Q: What does GGA-PBEsol give for Bi2HgF8 (R-3m, no. 166)?
A: The formation energy per atom is -2.12 eV atom⁻¹.

Task: estimate the GGA-PBE result for DyMg3 (Pm-3m, no. 221).
Answer: formation energy per atom -0.05 eV atom⁻¹

Task: estimate the r²SCAN+U fit to orders, Monte Carlo result for Fe2O(PO4) (I4_1md, no. 109) (transition: Néel).
Answer: Néel point from a spin-model fit to magnetic orders 283 K
Measurements on Fe2O(PO4) (Pnma) find a Néel temperature of 250 K.

Q: What does r²SCAN give for EuPt5 (P6/mmm, no. 191)?
A: The average volume per atom is 18.4 Å³/atom.